compound  symmetry  case  theory  remark  result  expt.
SiGe  C2, no. 5  As<sub>Ge</sub> defect (site 2 of 3), 1/15 substitution  HSE06 hybrid DFT  -  calculated width of the largest electronic gap close to E<sub>F</sub> 0.919 eV; calculated electronic gap between occupied and empty levels 0.000 eV  Si0.5Ge0.5 (alloy, amorphous): optical gap 1.43 eV (film, hydrogenated a-Si,Ge:H, about 50 at.% Ge, magnetron sputtered, Tauc plot)
anatase titanium dioxide  I41/amd, #141  Ti-site K, 1 in every 10 substituted  LDA+U  doubtful  total magnetization of the cell 2.573 Bohr magnetons; largest atomic spin magnetic moment 0.498 Bohr magnetons  -
Cu<sub>9</sub>Ag  Cmmm, no. 65  (100) surface plane, d<sub>slab</sub> = 5.5 Å  r2SCAN+SOC  -  mean density of states in a window of roughly ±0.2 eV centred on E<sub>F</sub> 0.329 states/eV per atom  -
Ga<sub>2</sub>In<sub>3</sub>As<sub>3</sub>PSb  Cm, no. 8  -  DFT-LDA  doubtful: it includes the strain energy of another functional's geometry  formation energy from the elements -0.2 eV/atom  -
Ni<sub>3</sub>RuCu<sub>3</sub>Mo  Pmm2, no. 25  -  PET-OMat-S (machine-learned potential)  -  shear modulus (VRH average) 60.88 GPa; Young's modulus E in the Hill approximation 164.7 GPa; frequency of the highest optical mode at Γ in the computed cell 285.7 cm⁻¹; MoRu<sub>4</sub>Ni<sub>3</sub>–MoCu<sub>4</sub>Ni<sub>3</sub> mixing energy (Pmm2 endmembers as reference) 71.27 meV per atom; Poisson's ratio (Voigt–Reuss–Hill average) 0.352; polycrystalline P-wave velocity 5.292 km s⁻¹  -
Bi<sub>2</sub>AuSb  R-3m, no. 166  (10-10) surface plane, d<sub>slab</sub> = 11.2 Å  HSE06 hybrid DFT  -  calculated band gap 0.0 eV  -
tetragonal ADA (H<sub>6</sub>AsNO<sub>4</sub>)  -  Si<sub>As</sub> defect, 1/4 substitution  TASK  doubtful: the cell's symmetry or starting geometry may have kept it from a lower structure  largest atomic spin magnetic moment 0.208 Bohr magnetons  -
EuZnSbF  P4/nmm  -  r2SCAN meta-GGA  -  net spin moment 1.7 Bohr magnetons per atom  -
Ga<sub>5</sub>As<sub>4</sub>Sb  I-4, no. 82  neutral Ga<sub>Sb</sub> defect, calculated in a cell of 40 atoms  HSE06 hybrid DFT  doubtful  total magnetization of the cell 0.250 Bohr magnetons; largest atomic spin magnetic moment 0.040 Bohr magnetons  -
WSTe  -  sheet  r2SCAN+rVV10  doubtful  electron affinity (EA) 4.6 eV  -
WCo  P63/mmc  -  HSE06 hybrid DFT  doubtful: it includes the strain energy of another functional's geometry  formation energy from the elements 0.4 eV/atom  -
W  Pm-3n  (311) surface, 3.6 Å film  r2SCAN meta-GGA  -  workfunction 4.6 eV  W (Im-3m): work function 4.55 eV ((311) face, 300 K, thermionic electron beam method)
ScPd  -  (110) film, about 9 Å thick, with Hf for the outermost Sc  mBEEF  -  workfunction 3.1 eV  -
YRhGe  Pnma  (110) surface, 9.1 Å film  HISS  doubtful: it includes the strain energy of another functional's geometry  surface formation energy 1.9 J/m^2  -
In<sub>3</sub>Pt<sub>2</sub>RhLa<sub>3</sub>  P31m, no. 157  Sn<sub>In</sub> defect, 1/9 substitution  r2SCAN meta-GGA  -  mean density of states in a window of roughly ±0.4 eV centred on E<sub>F</sub> 0.658 states/eV per atom  -
Al<sub>2</sub>CuTi  R-3m, no. 166  (11-20) surface plane, d<sub>slab</sub> = 5.6 Å  r2SCAN+D3(BJ)  doubtful: it includes the strain energy of another functional's geometry  surface formation energy 1.6 J/m^2  -
Mg2GeO4  Pbam  (010) surface, 9.0 Å film  HISS  -  electron affinity (EA) 2.2 eV  -
Pd3Ni7  P-6m2  Ag substituting for Ni (site 2 of 4), 14.3% Ag  PBEsol+DMFT  -  largest persistent d-electron local moment in the paramagnet 0.536 Bohr magnetons; largest instantaneous d-shell magnetic moment 1.052 Bohr magnetons  -
WC-type ZrTe  -  Ca<sub>Zr</sub> defect, 12.5% Ca doping  r2SCAN+SOC  -  mean density of states in a window of roughly ±0.4 eV centred on E<sub>F</sub> 0.542 states/eV per atom  -
Pb2SSe  Fmmm  -  r2SCAN meta-GGA  -  cell length a 8.589 Å; lattice parameter b 12.16 Å; c-axis length 17.20 Å; ρ 7.773 g/cm^3; average nearest-neighbor distance 3.010 Å; shortest interatomic distance 2.987 Å  -
Bi<sub>2</sub>AuMg<sub>6</sub>  P-62m, no. 189  neutral Au<sub>Bi</sub> defect, relative to the pure elements, supercell of 27 atoms  r2SCAN meta-GGA  -  defect formation enthalpy ΔH<sub>f</sub> -0.1 eV  -
TaPtSi  F-43m  -  DFT-LDA  -  calculated band gap 0.0 eV  -
Co<sub>4</sub>YLa  Pmmm, no. 47  Rh<sub>Co</sub> defect (site 2 of 2), 1/16 substitution  AM05  -  mean density of states in a window of roughly ±0.4 eV centred on E<sub>F</sub> 1.043 states/eV per atom; spin polarisation near the Fermi level -50.23 %; total magnetization of the cell 10.39 Bohr magnetons; largest atomic spin magnetic moment 0.852 Bohr magnetons  -
RbCs<sub>2</sub>AsF<sub>6</sub>  Fm-3m, no. 225  Pb<sub>As</sub> defect, 1/4 substitution  DFT-LDA  doubtful: the moment doesn't fit the electron count, so bands are partly filled on this k-mesh  total magnetization of the cell 0.751 Bohr magnetons; largest atomic spin magnetic moment 0.462 Bohr magnetons  -
MoW<sub>2</sub>Ta<sub>2</sub>S<sub>10</sub>  -  neutral V<sub>S</sub> defect (next to 1 Ta and 2 W) in a sheet, calculated in a cell of 30 atoms  HISS  -  calculated width of the largest electronic gap close to E<sub>F</sub> 1.041 eV; calculated electronic gap between occupied and empty levels 0.337 eV  -
SnPb<sub>5</sub>S<sub>5</sub>Te  P3m1, no. 156  neutral Sn<sub>Pb</sub> defect (site 5 of 5), relative to the pure elements, supercell of 36 atoms  r2SCAN+rVV10  -  defect formation enthalpy ΔH<sub>f</sub> 0.4 eV  -
Ga<sub>5</sub>Mn<sub>2</sub>  P4/mbm, no. 127  (100) surface plane, d<sub>slab</sub> = 13.0 Å  PBEsol+DMFT  -  largest persistent d-electron local moment in the paramagnet 3.336 Bohr magnetons; largest instantaneous d-shell magnetic moment 3.521 Bohr magnetons  -
NbLiO<sub>2</sub>  R3m, no. 160  (11-20) surface plane, d<sub>slab</sub> = 10.1 Å  HISS+SOC  -  electron affinity (EA) 2.3 eV  -
Ag<sub>4</sub>BaSb<sub>2</sub>  P4<sub>2</sub>/mnm, no. 136  -  r2SCAN+SOC  -  calculated band gap 0.0 eV  -
In<sub>2</sub>ScNaCl<sub>6</sub>  R3, no. 146  Hg<sub>In</sub> defect (site 2 of 2), 1/8 substitution  WC  -  total magnetization of the cell 1 Bohr magnetons; largest atomic spin magnetic moment 0.345 Bohr magnetons  -
SrTeO4  P2/c  (010) surface, 12.1 Å film  HISS  -  electron affinity (EA) 2.5 eV  -
V<sub>2</sub>WO<sub>6</sub>  P4<sub>2</sub>/mnm, no. 136  -  OFR2  -  mean density of states in a window of roughly ±0.4 eV centred on E<sub>F</sub> 0.430 states/eV per atom; spin polarisation near the Fermi level 93.20 %; largest atomic spin magnetic moment 1.721 Bohr magnetons  ordered moment 0.9 μB (for V, neutron powder diffraction)